First-principles data

crystal; space group; case; lab value; functional; remark; result
Pt₂SnSe₆; P3̄m1; Pt-site In, 12.5% In; -; r2SCAN+D3(BJ); -; "lattice constant a 3.778 Å; lattice constant c 16.64 Å; mean distance from the doped site to its 6 nearest neighbours 2.705 Å; change in volume per atom 0.477 %"
cubic CrN; -; -; ordered moment = 2.4 μB (for Cr, in the orthorhombic phase below the Néel point, by neutron diffraction); DFT-PBEsol; not the ground state; "density of states within about 0.2 eV of the Fermi level 1.182 states/eV per atom; mean Fermi velocity 2.459 10⁵ m/s; spin polarisation near the Fermi level 57.41 %; largest spin moment on one atom 1.801 μB"
orthorhombic PtSi; Pnma; (001) surface, 9.0 Å film; -; DFT (r2SCAN); -; density of states within about 0.2 eV of the Fermi level 0.364 states/eV per atom
BiSc₂SbSe₄Te₂; Cm; atomically thin sheet, 2 layers; -; vdW-DF-cx; doubtful; work function 3.4 eV
ordered CsAuBr₁.₅Cl₁.₅; Fmm2; (110) surface plane, 8.0 Å film; -; DFT-PBE; doubtful: the k-mesh, or the interpolation on it, may be too coarse; electron affinity 5.3 eV
ordered Cd₀.₂₅Zn₀.₇₅S₀.₇₅Se₀.₂₅; Cm; neutral S vacancy (site 3 of 3), under +1.6% of biaxial strain in the (001) plane (on the ordered crystal's own axes), 32-atom cell; -; DFT-PBE; -; "mean outward shift of the defect site's first shell of neighbours -0.093 Å; largest shift of a host atom 1.080 Å"
c-BAs; -; -; volume = 13.63 Å³/atom (diffraction); DFT (r2SCAN); -; volume 14 Å³/atom
Hf2CSi; Imm2; Sn substituting for Si, 12.5% Sn; -; DFT (r2SCAN); -; "lattice constant a 3.123 Å; lattice constant b 7.610 Å; lattice constant c 5.002 Å; mean distance from the doped site to its 2 nearest neighbours 2.390 Å; change in volume per atom 2.310 %"
ordered HfSnSe₁.₅S₂.₅; Cm; -; -; PBE+D3(BJ); doubtful; electron effective mass 0.53 m_e
Ni₃Ru₂Si₁₀; Immm; -; -; SCAN; -; theoretical band gap 0.0 eV
rhombohedral TiBaO₃; -; O-site F, 1 in 21; -; r2SCAN+rVV10; doubtful: it includes the strain energy of another functional's geometry; substitution energy -0.7 eV
YAgCs₂Cl₆; I4/mmm; -; -; DFT-PBEsol; -; "lattice constant a 7.472 Å; lattice constant c 10.57 Å"
ScSi2NbTe8; Cm; -; -; DFT (LDA); doubtful: it includes the strain energy of another functional's geometry; formation energy -0.4 eV/atom
RbSnBr3; R-3m; -; -; DFT-PBE; -; "lattice constant a 8.297 Å; lattice constant c 10.15 Å; density 3.652 g/cm³; mean distance to the nearest neighbour 3.176 Å; mean distance from Rb to its 12 nearest neighbours 4.148 Å"
Ge3Si; C2/m; (100) surface, 19.5 Å film, hydrogen-capped; -; DFT (LDA); -; electron affinity 3.9 eV
MoW₂Nb; C2/m; -; -; rSCAN; -; density of states within about 0.4 eV of the Fermi level 0.441 states/eV per atom
TaScBa₂O₆; P4/mmm; neutral H interstitial, 30-atom cell, from the pure elements; -; SevenNet-l3i5 (machine-learned potential); -; formation energy 3.0 eV
NbTiCaBaO₆; Pmmm; -; -; DFT-PBEsol; -; volume 13 Å³/atom
BN; P-6m2; sheet, 3 layers; -; hybrid DFT (HSE06); -; ionization potential 6.6 eV
Zn₃Ag; P6̄m2; (112̄0) surface plane, 4.3 Å film; -; DFT-PBE; -; work function 4.1 eV
NiCo₃Si₈; Pmmm; Si-site As (next to 4 Co), 1 in 16; -; DFT (LDA); doubtful: it includes the strain energy of another functional's geometry; substitution energy 0.9 eV
LiCa3MgB3N6; R-3m; -; -; DFT (r2SCAN); -; electron effective mass 0.41 m_e
AlB₂; P6/mmm; (112̄0) surface plane, 12.0 Å film; -; DFT-PBEsol; -; work function 4.8 eV
In2SbAs; P-4m2; -; -; optB88-vdW; -; volume 33 Å³/atom